Calculated properties

Calculations on Ag6CrCl8 (space group I4/mmm) with r2SCAN yield a volume of 22.5 Å³ per atom. With r2SCAN+rVV10, we obtain for rhombohedral ThSc$_{3}$Zr$_{6}$Pt$_{7}$Au$_{3}$Pb$_{7}$Sn$_{3}$ (space group R3m, No. 160) a magnetic moment of 0.00 μB per atom. Calculations on monoclinic CdSnGeO$_{5}$ (space group C2/c, No. 15) with HSE06 yield a volume of 12.9 Å³ per atom. With r2SCAN+rVV10, we obtain for tetragonal CsAcO$_{2}$ (space group P4/nmm, No. 129) a volume of 25.9 Å³ per atom. With r2SCAN, we obtain for Si30BC28N (space group P3) a formation energy of -0.30 eV per atom. As measured, CaO (Fm-3m) has a volume of 13.95 Å³/atom (298 K, diffraction). Calculations on hexagonal CaO (space group P6$_{3}$/mmc, No. 194) with HSE06 yield a volume of 13.9 Å³ per atom. With r2SCAN, we obtain for tetragonal Fe$_{19}$As$_{10}$ (space group P4, No. 75) a volume of 14.1 Å³ per atom. Calculations on gallium on the germanium site in trigonal Sc$_{2}$Ge$_{3}$Br$_{12}$ (space group P$\bar{3}$1m, No. 162) with r2SCAN+rVV10, against HSE06's band edges yield a defect's donor level, below the conduction-band bottom of 1.49 eV, a defect's acceptor level, above the valence-band top of 1.66 eV and a defect's deepest level, from the nearer band edge of 1.49 eV. With r2SCAN, we obtain for rhombohedral Lu$_{8}$Zr$_{7}$N$_{6}$ (space group R3m, No. 160) a density of 9.20 g/cm³, an energy above competing phases of 28 meV/atom, a cohesive energy of 6.07 eV/atom and a states at Fermi level of 0.46 per eV per atom. With r2SCAN+rVV10, we obtain for tetragonal RbBa$_{2}$BiO (space group P4/mmm, No. 123) a magnetic moment of 0.00 μB per atom. With r2SCAN+rVV10, we obtain for trigonal Sr$_{7}$Mg$_{2}$Sb$_{2}$Te$_{6}$ (space group P$\bar{3}$m1, No. 164) a density of 4.62 g/cm³, an energy above competing phases of 48 meV/atom and a cohesive energy of 3.89 eV/atom. Calculations on the rhombohedral Mg$_{2}$Be$_{17}$(10$\bar{1}$1) surface (space group R$\bar{3}$m, No. 166) with r2SCAN yield a work function of 4.25 eV.